Calculated properties

formula; symmetry; system; theory; remark; result; experimental value
beta-MnO2; P42/mnm; -1% uniaxial strain parallel to [001]; PBEsol; -; "cell length a 4.389 Å; lattice parameter c 2.803 Å; D_calc 5.347 g/cm³; mean nearest-neighbour (NN) spacing 1.862 Å; minimum distance from Mn to its nearest neighbors 1.862 Å; longest Mn bond length in the first coordination shell 1.878 Å"; "unstrained MnO2 (P42/mnm): a = 4.396, c = 2.871 Å (diffraction); unstrained MnO2 (pyrolusite, P42/mnm): density = 5.03 g/cm³ (298 K)"
BiInTe3; -; 2D sheet; LDA; -; calculated E_gap 0.53 eV; -
SiSe2; P3121; under biaxial strain of +1% in the (0001) plane, other dimensions fixed; PBEsol; -; min. optical phonon freq. at Γ (imag. as negative) 28.45 cm^-1; -
4H-SiC; P63mc; at p = 6 GPa; HSE06+D3(BJ); -; calculated direct gap E_g,dir 4.425 eV; SiC (cubic, F-43m) at ambient pressure: smallest direct gap = 6.0 eV (300 K)
HgTe; F-43m; -; r²SCAN; -; melting temperature 805.5 K; melting point = 670 °C, or 943 K (coloradoite)
BaTaO3; Pm-3m; -1.5% (111) biaxial strain; PBEsol; -; calculated E_gap 0.00 eV; -
Na5AuO2S; P4/mmm; -1.6% (001) biaxial strain; PBE; -; mean atomic volume 19.6 Å^3/atom; -
w-BN; P63mc; -; PBE; -; min. optical phonon freq. at Γ (imag. as negative) 471.8 cm^-1; -
In5AlP6; P-4m2; -; HSE06; -; calculated direct gap E_g,dir 1.841 eV; -
Sn3N4; I-43d; -; GLLB-SC; -; m_e* 0.13 m_e; -
ordered Zr0.5Ti0.5Sn; Pmn21; -2.25% (010) biaxial strain; r2SCAN+SOC; doubtful; mean density of states in a window of roughly ±0.2 eV centred on E_F 0.362 states/eV per atom; -
GeBi2Te4; R-3m; -3% (0001) biaxial strain; rVV10; -; min. optical phonon freq. at Γ (imag. as negative) 29.02 cm^-1; -